Simulation summary

Compound	Space group	Case	experimental value	Theory	Remark	Volume [A^3/atom]
Nb3Mo3PtAl	No. 146	-1% uniaxial strain along [0001]	-	PET-OMAD-S (machine-learned potential)	-	15.9
Mo4Se5S3	Cm	+1% uniaxial strain along [010]	-	GFN1-xTB (tight binding)	-	19.3
CuAu-ordered GaSb0.5As0.5	No. 115	-	-	r²SCAN+D3(BJ)	-	25.4
HfNbN2	No. 156	-	-	GGA-PBE	-	14.1
InAl2P3	P3m1	-	-	GFN1-xTB (tight binding)	-	23.1
InGaTe2	I222	-	-	GGA-PBE	-	31.2
Zr4Al3	No. 191	-2.4% biaxial strain in the (0001) plane	-	r²SCAN	-	19.1
L10 PtPd	P4/mmm	-1% biaxial strain in the (001) plane	-	GGA-PBEsol	-	14.7
BaSrTi2O6	No. 107	-	-	rigid-ion Morse (force field)	doubtful	12.5
Mg3Pb3S4Se2	No. 8	-	-	WC	-	23.1
Ta2O5	No. 139	-	Ta2O5 (Pmmm): volume = 12.73 Å³/atom (diffraction)	optB88-vdW	-	19.1
ZrTi2VSi4	No. 47	at 6 GPa	-	LDA	-	13.7